DFT results

Q: What does r2SCAN meta-GGA give for ZrAl2O5 (Cmcm, no. 63) (-1% (001) biaxial strain)?
A: The E_strain is 2.205 meV/atom and the average in-plane stress (tensile positive) is -3.189 GPa.

Q: What does SOGGA give for IrPdCuGa (F-43m) (+1% biaxial strain in the (001) plane)?
A: The minimum optical phonon frequency ω_min at the Γ point (imaginary modes negative) is 146.2 cm-1.

Task: estimate the HISS result for Ni2TiSi2 (Fmmm, no. 69).
Answer: electronic density of states near the Fermi level (within about 0.4 eV) 0.440 states/eV per atom and max. Γ phonon freq. (computed cell) 572.0 cm-1

Task: estimate the BEEF-vdW result for GaRbTe2 (I4/mcm, no. 140).
Answer: enthalpy of formation -0.7 eV per atom

Q: What does PET-OMat-S (machine-learned potential) give for Sc2FePd (P4/mmm)?
A: The average volume per atom is 17 A^3/atom.

Task: estimate the DFT (PBEsol) result for chalcopyrite-type ZnSiP2 (+0.5% (001) biaxial strain).
Answer: E_strain 0.315 meV/atom and average in-plane stress (tensile positive) 0.694 GPa

Task: estimate the LAK result for Ca2CuSi (Amm2).
Answer: enthalpy of formation -0.3 eV per atom

Q: What does HSE06 hybrid DFT give for MnIr2Al3 (P4/mmm) (remark: doubtful: it relaxed to a cell whose proportions differ from the given one's by over 8%)?
A: The minimum optical phonon frequency ω_min at the Γ point (imaginary modes negative) is 87.55 cm-1.

Task: estimate the rVV10 result for BiSBr (P21/m, no. 11) (remark: without LO-TO splitting).
Answer: highest phonon wavenumber at q = 0 (without LO–TO splitting) 247 cm-1
As measured, BiSBr (Pnma) has a highest zone-centre phonon of 286.7 cm⁻¹ (Raman spectroscopy).

Task: estimate the SevenNet-0 (machine-learned potential) result for ScSe (F-43m, no. 216).
Answer: relative energy vs. the P63/mmc polymorph 395.9 meV/atom

Task: estimate the r2SCAN meta-GGA result for NbTaAsP3 (Cm, no. 8).
Answer: enthalpy of formation -0.7 eV per atom

Task: estimate the MACE-MPA-0+D3(BJ) (machine-learned potential) result for 3R-WS2 (R3m, no. 160) (at a pressure of 1.5 GPa).
Answer: average volume per atom 17 A^3/atom
Measurements on WS2 (R3m) at ambient pressure find a volume of 17.74 Å³/atom (diffraction).

Q: What does PBEsol+D3 give for CdSe (I4/m)?
A: The minimum optical phonon frequency ω_min at the Γ point (imaginary modes negative) is 22.31 cm-1.

Q: What does r2SCAN meta-GGA give for Mg2GeO4 (Fd-3m)?
A: The minimum optical phonon frequency ω_min at the Γ point (imaginary modes negative) is 217.9 cm-1, the isotropic average of the lattice thermal conductivity tensor at 300 K is 35.16 W/(m·K) and the isotropic average of the lattice thermal conductivity tensor at 300 K in the absence of isotopic disorder is 36.75 W/(m·K).

Q: What does LDA (VWN) give for RuLu2P (Amm2, no. 38) (lattice fixed to that of La2RuP)?
A: The electronic density of states near the Fermi level (within about 0.2 eV) is 0.599 states/eV per atom and the average band velocity magnitude at EF is 3.304 10⁵ m/s.

Task: estimate the optB88-vdW result for hexagonal-diamond Ge (P63/mmc, no. 194).
Answer: average volume per atom 24 A^3/atom
Experiment gives Ge (Fd-3m) a volume of 22.63 Å³/atom (298 K, diffraction).